PBEsol gives PdTiSi₂ (P2₁/m) (+2.4% (100) biaxial strain) a unit cell dimension a of 4.735 Å, a lattice constant b of 3.606 Å, a cell length c of 7.025 Å, a volumetric mass density of 5.830 g/cm3, a mean nearest-neighbour (NN) spacing of 2.425 Å and a minimum first-shell distance around Pd of 2.420 Å.
PBEsol predicts that GaTlZnO₄ (R3m) (pressurized to 3 GPa) has a unit cell dimension a of 3.363 Å, a cell length c of 25.84 Å, a volumetric mass density of 7.943 g/cm3, a mean nearest-neighbour (NN) spacing of 1.987 Å, a minimum first-shell distance around Tl of 2.246 Å and a longest Tl bond length in the first coordination shell of 2.263 Å.
PBEsol gives Zn₃Ba₂As₂O₂ (I4/mmm) a unit cell dimension a of 4.143 Å, a cell length c of 19.46 Å, a volumetric mass density of 6.488 g/cm3 and a mean nearest-neighbour (NN) spacing of 2.426 Å. In experiments on Zn3Ba2As2O2 (I4/mmm), a = 4.22 Å.
PBEsol predicts that NbTiSr₂O₆ (Fm3̄m) has a unit cell dimension a of 7.913 Å, a volumetric mass density of 5.522 g/cm3, a mean nearest-neighbour (NN) spacing of 2.134 Å, a minimum first-shell distance around Nb of 1.992 Å and a longest Nb bond length in the first coordination shell of 1.992 Å.
PBE gives Na₂Cs₂PBr (P4mm) a unit cell dimension a of 5.173 Å, a cell length c of 8.235 Å, a volumetric mass density of 3.185 g/cm3 and a mean nearest-neighbour (NN) spacing of 3.213 Å.
PBE predicts that Sr4PdPb (Pmn21) has a unit cell dimension a of 5.344 Å, a lattice constant b of 8.324 Å, a cell length c of 10.06 Å, a volumetric mass density of 4.931 g/cm3, a mean nearest-neighbour (NN) spacing of 3.250 Å and a minimum first-shell distance around Pb of 3.407 Å.
PBEsol predicts that Ge₃Si (C2/m) (-1% (001) biaxial strain) has a unit cell dimension a of 14.60 Å, a lattice constant b of 3.920 Å, a cell length c of 6.866 Å, a volumetric mass density of 4.672 g/cm3, a mean nearest-neighbour (NN) spacing of 2.406 Å and a minimum first-shell distance around Si of 2.372 Å.
LDA gives Cd2SnSe2Te (I4/mmm) a unit cell dimension a of 4.154 Å, a cell length c of 17.13 Å, a volumetric mass density of 7.067 g/cm3 and a mean nearest-neighbour (NN) spacing of 2.777 Å.